Computed values

With PBE, we obtain for rhombohedral Pd4Y3 (space group R-3) (P = 2 GPa) a volume per atom of 20.5 Å3/atom.
With MACE-MPA-0 (machine-learned potential), we obtain for monoclinic ordered Sn0.5Si0.5O2 (space group P21) (+0.8% (100) biaxial strain) a volume per atom of 18.6 Å3/atom.
With PBE, we obtain for monoclinic Ge8S3Se2Te3 (space group C2/m) (P = 1.5 GPa) a volume per atom of 22.6 Å3/atom.
Experiment gives TiSb (P63/mmc) a volume of 22.91 Å³/atom (diffraction). With PBEsol, we obtain for hexagonal titanium monoantimonide (space group P63/mmc) (initially wurtzite) a volume per atom of 26.0 Å3/atom.